First-principles data

cubic LiO in Fm-3m
functional: DFT (PBEsol)
atomic volume: 8.0 Å³ per atom
experiment: LiO (P63/mmc): volume = 8.37 Å³/atom (diffraction)

L12 Ni3Pt in Pm-3m, (111)-plane biaxial strain: +2%
functional: DFT (PBEsol)
electronic density of states near the Fermi level (within about 0.2 eV): 1.657 states/eV per atom
mean Fermi velocity ⟨vF⟩: 2.447 10⁵ m/s
spin polarisation near the Fermi level: -64.17 %
largest local magnetic moment (spin contribution): 0.700 μ_B
magnetocrystalline anisotropy K per atom (K > 0 for an easy axis): 0.140 meV/atom
magnetocrystalline anisotropy energy density (positive for an easy axis): 1.874 MJ/m³

hexagonal ZrPo in P6_3/mmc
functional: PBEsol+SOC
electronic density of states near the Fermi level (within about 0.2 eV): 0.329 states/eV per atom

tetragonal Mg3Zr2Hf in I4/mmm, -3% biaxial strain in (110), no Poisson relaxation
functional: DFT (r2SCAN)
mean nearest-neighbour distance: 2.963 Å
min. Mg–1NN distance: 2.959 Å
maximum first-shell Mg–neighbour separation r_max: 2.980 Å

tetragonal HfCoCu2Se4 in I-42m
functional: DFT (r2SCAN)
crystallographic density Dx: 6.266 g/cc
mean nearest-neighbour distance: 2.433 Å
lattice parameter a: 5.690 Å
unit cell dimension c: 11.14 Å
average Hf-site bond length (4 nearest neighbors): 2.532 Å

AgAuCdSiS4 in I-4
functional: MACE-MPA-0 (machine-learned potential)
atomic volume: 22.7 Å³ per atom

tetragonal Al3Pd4La2Si in P-4m2
functional: LAK
remark: doubtful: it includes the strain energy of another functional's geometry
formation energy from the elements: -0.80 eV atom⁻¹

monoclinic AlWS4 in C2/m
functional: DFT (r2SCAN)
formation energy from the elements: -0.79 eV atom⁻¹

monoclinic W2Ta2Ti2C3 in C2/m
functional: DFT (PBEsol)
atomic volume: 12.8 Å³ per atom

monoclinic Au2RuO2F4 in C2/m
functional: DFT (LDA)
atomic volume: 14.9 Å³ per atom

Cd4S2SeTe in I-42m
functional: PET-MAD-S 1.6+D3(BJ) (machine-learned potential)
shear sound speed (polycrystalline): 1.647 km s⁻¹
Debye temperature (elastic): 182.2 K

Sc2SbSe in R-3m, on the lattice of Sc2SbTe
functional: DFT (PBEsol)
C13: 30.91 GPa
C33: 87.31 GPa
C44: 41.12 GPa
isotropic Poisson ratio (VRH): 0.212
polycrystalline P-wave velocity: 4.361 km s⁻¹
shear sound speed (polycrystalline): 2.637 km s⁻¹

orthorhombic AlZnMg2 in Amm2
functional: hybrid DFT (HSE06)
remark: doubtful: it includes the strain energy of another functional's geometry
formation energy from the elements: -0.03 eV atom⁻¹

trigonal Al5Pt in P-3m1
functional: WC
electronic density of states near the Fermi level (within about 0.2 eV): 0.390 states/eV per atom

tetragonal HfMnCu2S4 in I-42m, (010)-plane biaxial strain: +2%
functional: vdW-DF-C09
magnetic moment per atom: 0.00 μ_B/atom

rhombohedral Al2Ga2BP5 in R3m, lattice fixed to that of Ga2Al2BAs5
functional: DFT (r2SCAN)
calculated band gap: 0.88 eV